We ran r²SCAN on CrVO4-type indium phosphate and found that its lattice parameter along the a axis is 5.334 angstrom, its unit cell dimension b is 8.029 angstrom and its unit-cell parameter c is 6.813 angstrom. In experiments on InPO4 (Cmcm), a = 5.308, b = 7.851, c = 6.767 Å (diffraction, on the paper's own axes). We ran GGA-PBEsol on Sn replacing Pb (next to 6 Se) in MgPb$_{5}$S$_{2}$Se$_{4}$ in P$\bar{1}$ (1 in 20) and found that its lattice parameter along the a axis is 4.195 angstrom, its unit cell dimension b is 8.419 angstrom, its unit-cell parameter c is 9.445 angstrom, its average of the 6 shortest interatomic distances from the doping site is 3.018 angstrom and its atomic volume change ΔΩ/Ω$_{0}$ is -0.200 %. When Mg$_{3}$MnO$_{4}$ in Pmmm is calculated with r²SCAN, the lattice parameter along the a axis is 3.001 angstrom, the unit cell dimension b is 4.261 angstrom and the unit-cell parameter c is 6.048 angstrom. We ran r²SCAN on Mg$_{3}$Pd$_{2}$AuGa$_{3}$ in P$\bar{6}$2m and found that its lattice parameter along the a axis is 7.353 angstrom and its unit-cell parameter c is 3.231 angstrom. When W replacing Ti (site 2 of 2) in TiTaC$_{2}$ in P2/m (1 in 6) is calculated with r²SCAN, the lattice parameter along the a axis is 5.390 angstrom, the unit cell dimension b is 3.118 angstrom, the unit-cell parameter c is 7.631 angstrom, the average of the 6 shortest interatomic distances from the doping site is 2.190 angstrom and the atomic volume change ΔΩ/Ω$_{0}$ is -0.015 %. We ran r²SCAN on Sn substituting for Al in YMnAlS4 in Imma (1 in 4) (remark: not the ground state) and found that its lattice parameter along the a axis is 7.517 angstrom, its unit cell dimension b is 7.656 angstrom, its unit-cell parameter c is 10.69 angstrom, its average of the 4 shortest interatomic distances from the doping site is 2.540 angstrom and its atomic volume change ΔΩ/Ω$_{0}$ is 2.794 %. When Ta6CrRu in I4/mmm is calculated with r²SCAN, the lattice parameter along the a axis is 4.492 angstrom and the unit-cell parameter c is 13.16 angstrom. We ran r²SCAN on Sr substituting for Ba in Ba2AuGa3Al4 in P-4m2 (1 in 8) and found that its lattice parameter along the a axis is 4.509 angstrom, its unit-cell parameter c is 11.05 angstrom, its average of the 16 shortest interatomic distances from the doping site is 3.489 angstrom and its atomic volume change ΔΩ/Ω$_{0}$ is -0.856 %. When Sb replacing Bi in Au$_{7}$Bi in Fm$\bar{3}$m (1 in 4) is calculated with r²SCAN, the lattice parameter along the a axis is 8.448 angstrom, the average of the 12 shortest interatomic distances from the doping site is 2.956 angstrom and the atomic volume change ΔΩ/Ω$_{0}$ is -0.722 %. We ran r²SCAN on Lu replacing Sn in tetragonal rutile tin dioxide (1 in 8) and found that its lattice parameter along the a axis is 4.797 angstrom, its unit-cell parameter c is 3.228 angstrom, its average of the 6 shortest interatomic distances from the doping site is 2.168 angstrom and its atomic volume change ΔΩ/Ω$_{0}$ is 2.403 %. We ran r²SCAN on Li replacing Al in θ-Al$_{2}$Cu (6.25% Li) and found that its lattice parameter along the a axis is 6.012 angstrom, its unit-cell parameter c is 4.780 angstrom, its average of the 15 shortest interatomic distances from the doping site is 2.918 angstrom and its atomic volume change ΔΩ/Ω$_{0}$ is 0.001 %. We ran r²SCAN on Cu replacing Sn in PbSnS$_{2}$ in R$\bar{3}$m (25% Cu) and found that its lattice parameter along the a axis is 4.048 angstrom, its average of the 6 shortest interatomic distances from the doping site is 2.778 angstrom and its atomic volume change ΔΩ/Ω$_{0}$ is -3.871 %. We ran r²SCAN on Ir replacing Co in Heusler Co$_{2}$FeSi (1 in 16) and found that its lattice parameter along the a axis is 5.631 angstrom, its average of the 8 shortest interatomic distances from the doping site is 2.496 angstrom and its atomic volume change ΔΩ/Ω$_{0}$ is 1.680 %. When Re replacing Si in Co$_{3}$Si in P6$_{3}$/mmc (1 in 6) is calculated with r²SCAN, the lattice parameter along the a axis is 4.918 angstrom, the unit-cell parameter c is 3.933 angstrom, the average of the 12 shortest interatomic distances from the doping site is 2.463 angstrom and the atomic volume change ΔΩ/Ω$_{0}$ is 1.667 %. We ran HSE on Ge replacing C in K$_{2}$PtC$_{6}$N$_{6}$ in P$\bar{3}$1m (1 in 18) and found that its lattice parameter along the a axis is 7.451 angstrom, its unit-cell parameter c is 6.864 angstrom, its average distance from the impurity site to its closest neighbour is 1.626 angstrom and its atomic volume change ΔΩ/Ω$_{0}$ is 1.892 %. When Y$_{3}$BiTe$_{2}$ in C2/m is calculated with r²SCAN, the lattice parameter along the a axis is 7.624 angstrom, the unit cell dimension b is 13.15 angstrom, the unit-cell parameter c is 4.411 angstrom, the density is 6.726 g/cm³, the avg. NN distance r$_{NN}$ is 3.106 angstrom and the avg. distance from Y to its 6 NNs is 3.110 angstrom. When CsKAgSb in Ama2 is calculated with GGA-PBEsol, the lattice parameter along the a axis is 6.473 angstrom, the unit cell dimension b is 8.334 angstrom and the unit-cell parameter c is 10.99 angstrom. We ran r2SCAN+D3(BJ) on C3N in Cmmm and found that its lattice parameter along the a axis is 4.254 angstrom, its unit cell dimension b is 7.362 angstrom and its unit-cell parameter c is 6.398 angstrom. When Ba2GeBi2 in C2/m is calculated with r²SCAN, the lattice parameter along the a axis is 13.08 angstrom, the unit cell dimension b is 4.624 angstrom and the unit-cell parameter c is 13.36 angstrom. We ran r²SCAN on AuSnSb in R3 and found that its lattice parameter along the a axis is 13.72 angstrom and its unit-cell parameter c is 16.87 angstrom. When Ti$_{3}$CrRu$_{4}$ in P4/mmm is calculated with r²SCAN, the lattice parameter along the a axis is 3.057 angstrom, the unit-cell parameter c is 12.14 angstrom, the density is 8.781 g/cm³, the avg. NN distance r$_{NN}$ is 2.636 angstrom and the shortest interatomic distance is 2.628 angstrom. We ran r²SCAN on Mg6VCrO8 in P4/mmm and found that its lattice parameter along the a axis is 4.259 angstrom and its unit-cell parameter c is 8.446 angstrom. When Ba$_{5}$Bi$_{3}$O in Fmmm is calculated with r²SCAN, the lattice parameter along the a axis is 12.84 angstrom, the unit cell dimension b is 13.79 angstrom and the unit-cell parameter c is 15.99 angstrom. When Sn replacing Te in B1 lead telluride (1 in 16) is calculated with r²SCAN, the lattice parameter along the a axis is 6.518 angstrom, the average of the 6 shortest interatomic distances from the doping site is 3.223 angstrom and the atomic volume change ΔΩ/Ω$_{0}$ is -0.833 %. We ran r2SCAN+D3(BJ) on Cl replacing O (2-fold site) in CuSiO$_{3}$ (copper metasilicate) in Pmma (1 in 18) (remark: not the ground state) and found that its lattice parameter along the a axis is 8.722 angstrom, its unit cell dimension b is 2.883 angstrom, its unit-cell parameter c is 4.771 angstrom, its average of the 2 shortest interatomic distances from the doping site is 2.181 angstrom and its atomic volume change ΔΩ/Ω$_{0}$ is 6.726 %. When ordered WS$_{0.25}$Te$_{1.75}$ in P1 is calculated with r2SCAN+rVV10, the lattice parameter along the a axis is 3.489 angstrom, the unit cell dimension b is 6.037 angstrom and the unit-cell parameter c is 14.56 angstrom. When Y$_{3}$PdAg$_{2}$ in P4/mmm is calculated with r²SCAN, the lattice parameter along the a axis is 3.573 angstrom, the unit-cell parameter c is 10.82 angstrom, the density is 7.081 g/cm³, the avg. NN distance r$_{NN}$ is 3.084 angstrom and the avg. distance from Pd to its 8 NNs is 3.047 angstrom. We ran r²SCAN on Te substituting for As (site 2 of 3) in InGa4As5 in I-4m2 (1 in 15) and found that its lattice parameter along the a axis is 4.107 angstrom, its unit-cell parameter c is 29.11 angstrom, its average of the 4 shortest interatomic distances from the doping site is 2.714 angstrom and its atomic volume change ΔΩ/Ω$_{0}$ is 2.995 %. We ran r²SCAN on Sc2SbBi in P63/mmc and found that its lattice parameter along the a axis is 4.210 angstrom and its unit-cell parameter c is 13.82 angstrom. We ran r²SCAN on kotulskite (PdTe) in P63/mmc and found that its lattice parameter along the a axis is 4.184 angstrom, its unit-cell parameter c is 5.741 angstrom, its density is 8.930 g/cm³, its avg. NN distance r$_{NN}$ is 2.810 angstrom and its shortest interatomic distance is 2.810 angstrom. When it is measured, a = 4.152, c = 5.67 Å (NiAs type) and the density is 9.18 g/cm³ (kotulskite, nickeline type). When O replacing S in ZnPS$_{3}$ in R$\bar{3}$ (1 in 24) is calculated with r2SCAN+D3(BJ), the lattice parameter along the a axis is 5.921 angstrom, the unit-cell parameter c is 19.22 angstrom, the average distance from the impurity site to its closest neighbour is 1.527 angstrom and the atomic volume change ΔΩ/Ω$_{0}$ is -0.864 %. When N replacing O (site 1 of 3) in SrAl$_{2}$O$_{4}$ (strontium aluminate) in Ama2 (12.5% N) is calculated with HSE, the lattice parameter along the a axis is 8.550 angstrom, the unit cell dimension b is 8.929 angstrom, the unit-cell parameter c is 5.211 angstrom, the average of the 2 shortest interatomic distances from the doping site is 1.848 angstrom and the atomic volume change ΔΩ/Ω$_{0}$ is 2.724 %.